{"formula": "half-Heusler BiNiY", "sg": "F-43m", "xc": "r2SCAN meta-GGA", "computed band-gap energy [eV]": 0.31}
{"formula": "HgBeSi₂Sb₄", "sg": "I-4", "xc": "HSE06 hybrid DFT", "computed band-gap energy [eV]": 0.92}
{"formula": "InCdPS", "sg": "R3m", "xc": "HSE06+D3", "computed band-gap energy [eV]": 1.68}
{"formula": "MnCo₄S₈", "sg": "C2/m", "xc": "r2SCAN meta-GGA", "computed band-gap energy [eV]": 0.00}
{"formula": "Sc₂(SeO₃)₃ (scandium selenite)", "sg": "P6₃/m", "xc": "DD-r2SCANH with spin-orbit coupling", "computed band-gap energy [eV]": 7.34}
{"formula": "RaNb₂O₁₁P₂", "sg": "R-3c", "xc": "HSE06 hybrid DFT", "computed band-gap energy [eV]": 4.12}
{"formula": "NaC₁₀NF₁₄", "sg": "P-1", "xc": "HSE06 hybrid DFT", "computed band-gap energy [eV]": 5.05}
{"formula": "BiLuSrBaO₆", "sg": "P2₁", "xc": "HSE06 hybrid DFT", "computed band-gap energy [eV]": 3.63}
{"formula": "In₃AsS₃", "sg": "R3m", "xc": "G0W0 with spin-orbit coupling", "computed band-gap energy [eV]": 0.66}
{"formula": "CdHgMg₂S₄", "sg": "I-42m", "xc": "HSE06 hybrid DFT", "computed band-gap energy [eV]": 2.62}
{"formula": "ScY₃O₆", "sg": "R-3", "xc": "HSE06 hybrid DFT", "computed band-gap energy [eV]": 6.26}
{"formula": "BaIn2P2", "sg": "P21/m", "xc": "r2SCAN meta-GGA", "computed band-gap energy [eV]": 0.67}
{"formula": "LiAlSnS4", "sg": "Imma", "xc": "rev-vdW-DF2", "computed band-gap energy [eV]": 0.87}
{"formula": "SrPd4As2", "sg": "Cmmm", "xc": "r2SCAN meta-GGA", "computed band-gap energy [eV]": 0.00}
{"formula": "GaBa₃O₅", "sg": "Pnma", "xc": "HSE06 hybrid DFT", "computed band-gap energy [eV]": 0.00}
{"formula": "NbSiO₄", "sg": "Pmmn", "xc": "G0W0 with spin-orbit coupling", "computed band-gap energy [eV]": 2.48}
{"formula": "CsTeSe₃", "sg": "P2₁/c", "xc": "DD-r2SCANH with spin-orbit coupling", "computed band-gap energy [eV]": 1.40}
{"formula": "cubic pyrochlore scandium pyrogermanate", "xc": "evGW0", "computed band-gap energy [eV]": 6.96}
{"formula": "ZnSnSb₂ (zinc tin antimonide)", "sg": "I-42d", "experiment": "band gap 0.4 eV", "xc": "HSE06 hybrid DFT", "computed band-gap energy [eV]": 0.48}
{"formula": "CuHgMn2O6", "sg": "C2/m", "xc": "HSEsol", "computed band-gap energy [eV]": 2.41}
{"formula": "GaHo₄S₃", "sg": "Pm-3m", "xc": "r2SCAN meta-GGA", "remark": "4f levels left out", "computed band-gap energy [eV]": 0.00}
{"formula": "RuGdO₄", "sg": "C2/c", "xc": "HSE06 hybrid DFT", "computed band-gap energy [eV]": 2.20}
{"formula": "BiInO2", "sg": "P63/mmc", "xc": "r2SCANh", "computed band-gap energy [eV]": 0.00}
{"formula": "CuIn3P2Te2", "sg": "P-4m2", "xc": "HSE06 hybrid DFT", "computed band-gap energy [eV]": 0.81}
{"formula": "AlCdSbTe", "sg": "Pca2₁", "xc": "r2SCANh", "computed band-gap energy [eV]": 2.07}
{"formula": "Ca2CuO2Cl", "sg": "R-3m", "xc": "HSE06 hybrid DFT", "computed band-gap energy [eV]": 4.18}
{"formula": "MgZrO3", "sg": "R3c", "xc": "DD-RSH-CAM with spin-orbit coupling", "computed band-gap energy [eV]": 7.91}
{"formula": "BiAl₂P", "sg": "I-42d", "xc": "HSE06 hybrid DFT", "computed band-gap energy [eV]": 1.45}
{"formula": "AlKSb₄", "sg": "Pnma", "xc": "HSE06 hybrid DFT", "computed band-gap energy [eV]": 0.73}
{"formula": "ordered Ge₀.₅Si₀.₅O₂", "sg": "I-4", "xc": "HSE06 hybrid DFT", "computed band-gap energy [eV]": 6.80}
{"formula": "Li₂TeCl₆", "sg": "P-31m", "xc": "DD-r2SCANH with spin-orbit coupling", "computed band-gap energy [eV]": 4.03}
{"formula": "SrTeO4", "sg": "Pbcn", "xc": "r2SCANh", "computed band-gap energy [eV]": 4.20}